{"compound": "La2Ti2O7", "space_group": "P21", "method": "r2SCAN+rVV10", "volume per atom [A^3/atom]": 12.6, "experiment": "volume = 12.65 Å³/atom (diffraction)"}
{"compound": "La₃Cu₃Bi₄ intermetallic", "space_group": "I4̄3d", "method": "DFT-r2SCAN", "volume per atom [A^3/atom]": 25.6}
{"compound": "Ag₂SeSnTe₂", "space_group": "Cmc2₁", "method": "DFT-r2SCAN", "volume per atom [A^3/atom]": 31.6}
{"compound": "Ti₃Ir₃Al₂ intermetallic", "space_group": "P4/mmm", "method": "DFT-r2SCAN", "volume per atom [A^3/atom]": 15.0}
{"compound": "strontium silver ruthenium fluoride Sr₇AgRu₈F₄₈", "space_group": "P1̄", "method": "DFT-r2SCAN", "volume per atom [A^3/atom]": 12.8}
{"compound": "Al12Pb", "space_group": "I4/mmm", "method": "DFT-r2SCAN", "volume per atom [A^3/atom]": 17.7}
{"compound": "InP3O9", "space_group": "Cc", "method": "DFT-HSE06", "volume per atom [A^3/atom]": 13.6, "experiment": "volume = 13.12 Å³/atom (diffraction)"}
{"compound": "uranium zirconium nitride U₃Zr₅N₈", "space_group": "R3̄m", "method": "DFT-r2SCAN", "volume per atom [A^3/atom]": 13.0}
{"compound": "sodium zinc germanide NaZnGe", "space_group": "Imm2", "method": "DFT-r2SCAN", "volume per atom [A^3/atom]": 19.3}
{"compound": "CNb₂P", "space_group": "P6₃/mmc", "system": "treated as non-magnetic", "method": "DFT-r2SCAN", "volume per atom [A^3/atom]": 13.7}
{"compound": "La₄Mg intermetallic", "space_group": "I4/mmm", "method": "DFT-r2SCAN", "volume per atom [A^3/atom]": 35.8}
{"compound": "Ba3Sc2O5Te", "space_group": "P4/mmm", "method": "DFT-r2SCAN", "volume per atom [A^3/atom]": 19.1}
{"compound": "Ba2P2TeO9", "space_group": "P-1", "method": "DFT-r2SCAN", "volume per atom [A^3/atom]": 15.4}
{"compound": "4Hb-S₂Ta", "space_group": "P6₃/mmc", "method": "r2SCAN+rVV10", "volume per atom [A^3/atom]": 19.3, "experiment": "S2Ta (Fmm2): volume = 35.06 Å³/atom (diffraction)"}
{"compound": "FHf₄N₂₀Y₁₆", "space_group": "P4̄", "system": "treated as non-magnetic", "method": "DFT-r2SCAN", "volume per atom [A^3/atom]": 13.9}
{"compound": "Mn4Ge", "space_group": "I4/m", "method": "DFT-r2SCAN", "volume per atom [A^3/atom]": 14.2}
{"compound": "barium platinum germanide BaPt₄Ge₁₂", "space_group": "Im3̄", "method": "r2SCAN+rVV10", "volume per atom [A^3/atom]": 19.3}
{"compound": "Sb7(AsF6)F34", "space_group": "P-1", "method": "rev-vdW-DF2", "volume per atom [A^3/atom]": 14.7}
{"compound": "Ti₃Cd intermetallic", "space_group": "Pm3̄m", "system": "treated as non-magnetic", "method": "r2SCAN+rVV10", "volume per atom [A^3/atom]": 17.5}
{"compound": "α-O₂Pt", "space_group": "P6₃mc", "method": "HSE06+D3", "volume per atom [A^3/atom]": 11.4}
{"compound": "GeIn₂Te", "space_group": "I4̄2d", "method": "DFT-r2SCAN", "volume per atom [A^3/atom]": 32.7}
{"compound": "rhodium tungsten oxide Rh₂WO₆", "space_group": "P4₂/mnm", "method": "DFT-r2SCAN", "volume per atom [A^3/atom]": 10.8}
{"compound": "manganese nitride MnN", "space_group": "F4̄3m", "method": "DFT-r2SCAN", "volume per atom [A^3/atom]": 11.0}
{"compound": "holmium tungsten oxide Ho₆WO₁₂", "space_group": "R3̄", "method": "DFT-r2SCAN", "volume per atom [A^3/atom]": 13.2, "experiment": "volume = 13.48 Å³/atom (diffraction)"}
{"compound": "cuprite Cu₂O", "method": "r2SCAN+U", "volume per atom [A^3/atom]": 12.9, "experiment": "volume = 12.97 Å³/atom (diffraction)"}
{"compound": "copper mercury tin telluride Cu₂HgSnTe₄", "space_group": "I4̄2m", "method": "DFT-PBEsol", "volume per atom [A^3/atom]": 29.5}
{"compound": "tetragonal ClLaO", "space_group": "P4/nmm", "method": "DFT-HSE06", "volume per atom [A^3/atom]": 19.6, "experiment": "volume = 19.47 Å³/atom (293 K, diffraction)"}
{"compound": "gadolinium copper oxide Gd₃CuO₆", "space_group": "Ia3̄", "method": "r2SCAN+rVV10", "volume per atom [A^3/atom]": 14.1}
{"compound": "HfTi3N", "space_group": "Pmn21", "method": "DFT-r2SCAN", "volume per atom [A^3/atom]": 15.6}
{"compound": "scandium molybdenum carbide Sc₂Mo₂C₃", "space_group": "C2/m", "method": "DFT-r2SCAN", "volume per atom [A^3/atom]": 13.0}
{"compound": "Mn15Ni16Zn", "space_group": "Fm-3m", "method": "DFT-r2SCAN", "volume per atom [A^3/atom]": 12.4}
{"compound": "platinum nitride Pt₃₂N", "space_group": "P4̄3m", "system": "treated as non-magnetic", "method": "DFT-r2SCAN", "volume per atom [A^3/atom]": 15.2}